DFT results

[HSE06] ReSiO₄ in #109: calculated bandgap = 1.76 eV
[r2SCAN] V₃Sn in #63: calculated bandgap = 0.00 eV; vs observed: V3Sn (Pm-3n): band gap = 0 eV (a metal, no gap)
[r2SCAN] Mn2Ni2GaGe in P-6m2: calculated bandgap = 0.00 eV
[HSE06] Cs₂Hg₃S₄ in #72: calculated bandgap = 2.90 eV; vs observed: band gap = 2.81 eV (direct)
[QSGW] rhombohedral CsGeI₃: calculated bandgap = 1.71 eV; vs observed: band gap = 1.6 eV
[HSE06] RbK₃Pt₂C₄ in #164: calculated bandgap = 1.60 eV
[PBE+U] Y₅Fe₂O₁₂ in #12: calculated bandgap = 0.81 eV
[HSE06] NbOI₃ in #113: calculated bandgap = 1.42 eV
[PBE] Ti3Mo in Fm-3m: calculated bandgap = 0.00 eV
[HSEsol] K₂P₃ in #69: calculated bandgap = 1.22 eV
[HSEsol] Mg₂C₃ in #58: calculated bandgap = 2.38 eV
[HSE06] chalcopyrite-type CuPN₂: calculated bandgap = 3.29 eV
[r²SCAN+U] Mn₂CrF₆ in #12: calculated bandgap = 1.79 eV
[r²SCAN0] Rb₂LiAlF₆ in #225: calculated bandgap = 11.49 eV
[r2SCAN] U3Pt3Ga8 in Imm2: calculated bandgap = 0.00 eV
[r2SCAN] CeNb₄Ru₅ in #83: calculated bandgap = 0.00 eV
[r²SCAN+rVV10] Rb₂Ag₃InTe₄ in #132: calculated bandgap = 0.93 eV
[r2SCAN] CeMg₂Ni in #63: calculated bandgap = 0.00 eV
[r2SCAN] CePoO₄ in #123: calculated bandgap = 1.36 eV
[G0W0 with spin-orbit coupling] KIOF₄ in #1: calculated bandgap = 8.52 eV
[HSE06] Cs₂AcBr₅ in #11: calculated bandgap = 5.49 eV
[HSE06] LaMoBO₆ in #4: calculated bandgap = 5.05 eV
[r²SCAN+rVV10] ordered Ta₀.₅Nb₀.₅S₂ in #160: calculated bandgap = 0.00 eV
[HSE06] HgAu₂S₂ in #64: calculated bandgap = 2.57 eV